Calculated properties

We ran LDA on beta-CoAl (remark: without LO-TO splitting) and found that its highest Γ-point phonon frequency is 351 1/cm. When K₂TaNbO₆ in No. 44 (+2% biaxial strain in the (010) plane) is calculated with r2SCAN, the atomic volume is 13 Å³ per atom. We ran PBEsol on Al5As2Sb3 in R3m (remark: without LO-TO splitting) and found that its highest Γ-point phonon frequency is 363 1/cm. When ZrNiCu in I4mm is calculated with PBEsol, the elastic tensor component C13 is 115.6 GPa, the elastic tensor component C33 is 271.9 GPa, the elastic tensor component C44 is 50.93 GPa, the polycrystalline Poisson's ratio ν (Hill average) is 0.344, the speed of sound (longitudinal, polycrystalline) is 5.271 km s⁻¹ and the polycrystalline shear wave velocity is 2.573 km s⁻¹. When TaF₄ in No. 139 (-2% biaxial strain in the (001) plane) is calculated with rVV10, the calculated energy band gap is 0.0 eV. We ran PBEsol on zincblende SiGe (+0.75% uniaxial strain along [110]) and found that its strain energy is 0.540 meV atom⁻¹ and its stress along the uniaxial loading direction (positive for tension) is 1.072 GPa. We ran revPBE0 on Mg₂TeS in No. 115 and found that its calculated energy band gap is 3.2 eV. We ran LDA on MgCdO₂ in No. 122 (remark: without LO-TO splitting) and found that its highest Γ-point phonon frequency is 562 1/cm. When Ti₂GaSb₃ in No. 115 is calculated with PBEsol, the heat of formation is -0.4 eV per atom. When Sr2CuAuO4 in P4/mmm is calculated with MACE-MPA-0 (machine-learned potential), the elastic tensor component C44 is 7.43 GPa, the polycrystalline Poisson's ratio ν (Hill average) is 0.362, the speed of sound (longitudinal, polycrystalline) is 3.975 km s⁻¹, the polycrystalline shear wave velocity is 1.849 km s⁻¹ and the Θ_D (elastic) is 247.6 K. We ran r2SCAN+D4 on ZnCN₂ in No. 122 (at 6 GPa) and found that its atomic volume is 12 Å³ per atom. When ZnCN2 (I-42d) at ambient pressure is measured, the volume is 13.16 Å³/atom (293 K, diffraction). We ran PET-MAD-S 1.6 (machine-learned potential) on SrCu₂SiSe₂Te₂ in No. 5 and found that its shear modulus (VRH average) is 16.86 GPa, its Young's modulus E in the Hill approximation is 43.20 GPa, its polycrystalline Poisson's ratio ν (Hill average) is 0.281, its speed of sound (longitudinal, polycrystalline) is 3.244 km s⁻¹, its polycrystalline shear wave velocity is 1.790 km s⁻¹ and its Θ_D (elastic) is 200.8 K. We ran AM05 on HgPbO₃ in No. 161 and found that its atomic volume is 14 Å³ per atom. When CdSiN₂ in No. 122 (at 2 GPa) is calculated with M06-HF, the calculated E_g (direct) is 10.36 eV. We ran RPA@r2SCAN on TiAuZnAl in No. 47 and found that its heat of formation is -0.4 eV per atom. We ran HSE06 on TaW2Mo5 in I4/mmm and found that its heat of formation is -0.1 eV per atom. When wurtzite BeS in No. 186 is calculated with optB86b-vdW, the heat of formation is -1.2 eV per atom. In the lab, BeS (sphalerite, F-43m) shows a formation enthalpy of -56.1 kcal/mol, or -1.22 eV/atom (powder). When Mn2Fe2InGa3 in Fmmm is calculated with PBEsol (remark: not the ground state), the magnetic moment is 1.1 μB per atom. We ran PBEsol on Ti3WNi2 in P4/mmm (on the lattice of Ti3WIr2) and found that its average DOS within approximately ±0.2 eV of the Fermi level is 1.198 states/eV per atom, its ħω_p (directional average) is 4.346 eV, its bare in-plane plasma frequency ω_p,ab is 4.564 eV, its ω_p ∥ c is 3.873 eV, its orientation-averaged ρλ product is 8.005 10⁻¹⁶ Ω m² and its resistivity–mean free path product in the basal plane is 7.154 10⁻¹⁶ Ω m². We ran TM on ZrTi3S8 in R-3m (at 6 GPa) and found that its calculated energy band gap is 0.0 eV. We ran HSE06 on KRhTe2 in C2/m and found that its calculated density is 5.894 g/cm^3, its mean NN distance is 2.889 angstrom and its average bond length from Te to its 3 closest atoms is 2.685 angstrom. We ran PBEsol on Al3B2As5 in Imm2 and found that its speed of sound (longitudinal, polycrystalline) is 6.250 km s⁻¹, its polycrystalline shear wave velocity is 3.646 km s⁻¹ and its Θ_D (elastic) is 453.0 K. We ran r2SCAN+rVV10 on WMo₂STe₃Se₂ in No. 8 and found that its calculated density is 7.523 g/cm^3, its mean NN distance is 2.551 angstrom, its lattice parameter along the a axis is 17.54 angstrom, its cell length b is 3.395 angstrom, its lattice constant c is 7.209 angstrom and its cell angle beta (conventional cell) is 102.7 degrees. When AgCu in P4/mmm is calculated with HISS+SOC, the lowest ω_opt(Γ) (< 0 if imaginary) is 133.9 1/cm.